Computed values

GeIrS2 (space group P21/c) was studied in r2SCANh, where its theoretical band gap equals 0.69 eV.
Within DFT-HSE06, zinc telluride (space group F-43m) is found to have a theoretical band gap of 2.24 eV. In experiments on it, the band gap is 2.26 eV.
V2PbBaO7 (space group Cc) was studied in DD-r2SCANH with spin-orbit coupling, where its theoretical band gap equals 4.96 eV.
GaMnRh2 (space group Fm-3m) was studied in DFT-r2SCAN, where its theoretical band gap equals 0.00 eV.
NaCuAl2Te4 (space group Pmn21) was studied in r2SCAN+rVV10, where its theoretical band gap equals 1.27 eV.
Within HSE06+D3, Cu2CdGeTe2Se2 (space group C2) is found to have a theoretical band gap of 0.95 eV.
ordered Ga0.5Al0.5Sb (space group I-42d) was studied in DFT-HSE06, where its theoretical band gap equals 1.42 eV.
ordered Mg0.25Cd0.25Zn0.5Te (space group Cm) was studied in DD-r2SCANH with spin-orbit coupling, where its theoretical band gap equals 2.09 eV.
Pb2In8Mg (space group I4/mmm) was studied in DFT-PBEsol, where its theoretical band gap equals 0.00 eV.
Within DFT-HSE06, CsAlSi7P2 (space group P21/m) is found to have a theoretical band gap of 0.83 eV.
Within DFT-r2SCAN, CoFe2As2P4 (space group P-1) is found to have a theoretical band gap of 0.64 eV.
Cu6Th3Ba3Sb8 (space group R3) was studied in DFT-HSE06, where its theoretical band gap equals 0.70 eV.
Sb6Te2Se (space group P-3m1) was studied in DFT-HSE06 (remark: without spin-orbit coupling), where its theoretical band gap equals 0.00 eV.
Ti2Ge (space group I4/mmm) was studied in DFT-r2SCAN, where its theoretical band gap equals 0.00 eV.
yttrium hafnate pyrochlore was studied in DD-r2SCANH with spin-orbit coupling, where its theoretical band gap equals 5.72 eV.
Within DFT-HSE06, Cu3Hg2Ga3Ge4Te16 (space group P2) is found to have a theoretical band gap of 0.73 eV.
Within DFT-r2SCAN, magnesite (MgCO3) (space group R-3c) is found to have a theoretical band gap of 5.82 eV.
La4O5 (space group I4/m) was studied in DFT-PBEsol, where its theoretical band gap equals 0.00 eV.
Within DFT-HSE06, Ti3Co2Cu2Sb4 (space group P-4m2) is found to have a theoretical band gap of 0.53 eV.
CuIrTi2Ge2 (space group I-42d) was studied in DFT-HSE06, where its theoretical band gap equals 0.52 eV.
Within DFT-HSE06, vanadium antimonate (space group I41/amd) is found to have a theoretical band gap of 2.33 eV.
TmTh2Pt2AgSn3 (space group Imm2) was studied in r2SCAN+rVV10 (remark: 4f levels left out), where its theoretical band gap equals 0.38 eV.
NiNb2O6 (space group P42/mnm) was studied in r2SCAN+U, where its theoretical band gap equals 2.63 eV. When NiNb2O6 (columbite-type orthorhombic, Pbcn) is measured, the band gap is 2.2 eV.
In5Ta5O4CN2F20 (space group Cm) was studied in DFT-HSE06, where its theoretical band gap equals 4.28 eV.